compound & symmetry & case & functional & remark & result & experiment \\
\hline
FeMnV$_2$ & P4/mmm, #123 & - & PBE & - & volume 11.8 Å³ per atom & - \\
Zn$_3$HgS$_4$ & P$\bar{4}$m2, #115 & +2.4% (001) biaxial strain & PBEsol & - & energy relative to the unstrained cell 5.414 meV/atom; mean in-plane stress, positive in tension 1.723 GPa & - \\
CuMg$_3$O$_4$ & C2/m, #12 & - & MACE-MPA-0 (machine-learned potential) & without LO-TO splitting & highest zone-center phonon 511 cm⁻¹ & - \\
W$_4$VGe$_3$Si$_7$ & Cm, #8 & -3.6% biaxial strain in (100), no Poisson relaxation & PET-OMat-S (machine-learned potential) & - & energy relative to the unstrained cell 62.88 meV/atom; mean in-plane stress, positive in tension -22.01 GPa & - \\
KTaO3 & Pm-3m & - & PBEsol & - & formation energy -2.74 eV per atom & formation enthalpy = -1408 kJ/mol (perovskite, powder, calorimetry) \\
CdMgTe$_2$ & P$\bar{4}$m2, #115 & uniaxial strain ∥ [001]: +2.4% & PBEsol & - & lattice constant a 4.539 Å; lattice constant c 6.591 Å; density 4.792 g/cm³; mean distance to the nearest neighbour 2.798 Å; shortest distance from Cd to its first shell of neighbours 2.818 Å; longest distance from Cd to its first shell of neighbours 2.818 Å & - \\
NiAs-type niobium monosulfide & P6$_3$/mmc, #194 & - & CHGNet 0.3.0 (machine-learned potential) & - & lowest optical phonon at the zone centre (negative if imaginary) -62.88 cm⁻¹ & - \\
TiSiN$_2$O & Cm, #8 & - & PBEsol & - & calculated smallest direct gap 2.080 eV & - \\
InGa4AlN6 & Cm & +2% biaxial strain in the (010) plane, other dimensions held & PET-OMat-S (machine-learned potential) & - & energy relative to the unstrained cell 11.64 meV/atom; mean in-plane stress, positive in tension 7.260 GPa & - \\
GaIn$_5$N$_3$As$_3$ & Cm, #8 & - & PET-MAD-S 1.6 (machine-learned potential) & - & lowest optical phonon at the zone centre (negative if imaginary) 53.90 cm⁻¹ & - \\
potassium nitrate phase IV & Pnma, #62 & +3% (001) biaxial strain & PET-OMAD-S (machine-learned potential) & - & energy relative to the unstrained cell 2.287 meV/atom; mean in-plane stress, positive in tension 0.733 GPa & - \\
TaLaCa$_2$O$_6$ & Pmm2, #25 & - & HSE06 & - & calculated band gap 3.62 eV & - \\
ordered Bi2S0.5Se0.5Te2 & C2/m & pressure: 8 GPa & HSE06 & doubtful: the gap is so narrow that the bands may be crossed or inverted & calculated smallest direct gap 0.129 eV & - \\
Al$_2$GaAs$_3$ & I$\bar{4}$m2, #119 & -2% (001) biaxial strain & PBE & - & lattice constant a 3.981 Å; lattice constant c 17.48 Å; density 4.177 g/cm³; mean distance to the nearest neighbour 2.465 Å; shortest distance from Al to its first shell of neighbours 2.463 Å; longest distance from Al to its first shell of neighbours 2.466 Å & - \\
Sc$_2$OSeTe & P1, #1 & - & PBEsol & - & volume 19.4 Å³ per atom & - \\
Zn2Ta2O7 & Fd-3m & - & PBE & - & formation energy -2.17 eV per atom & - \\
SnScSe$_2$I & I$\bar{4}$m2, #119 & uniaxial strain ∥ [001]: +3% & PBE & without LO-TO splitting & highest zone-center phonon 242 cm⁻¹ & - \\
Hf3NbSe8 & C2/m & - & TPSS & doubtful & density of states within about 0.4 eV of the Fermi level 0.314 states/eV per atom & - \\
Al$_3$Co & P4/mmm, #123 & +2.4% (001) biaxial strain & PET-OMat-S (machine-learned potential) & without LO-TO splitting & highest zone-center phonon 290 cm⁻¹ & - \\
Na6SnWO8 & P2 & +2.4% biaxial strain in the (001) plane & PET-MAD-S 1.6 (machine-learned potential) & - & volume 12.6 Å³ per atom & - \\
TiGeO$_4$ & Cmmm, #65 & - & r2SCAN & - & calculated band gap 1.63 eV & - \\
Ga$_6$AsN$_5$ & P31m, #157 & +0.8% (0001) biaxial strain & GFN1-xTB (tight binding) & - & volume 14.5 Å³ per atom & - \\
Al3GaAs4 & P-43m & -0.75% biaxial strain in the (111) plane & PBEsol & - & lowest optical phonon at the zone centre (negative if imaginary) 77.10 cm⁻¹ & - \\
alpha-quartz SiO2 & P3221 & at 10 GPa & PBE & - & calculated band gap 6.25 eV & SiO2 (quartz, P3121) at ambient pressure: band gap = 9.3 eV (single crystal, 298 K, indirect) \\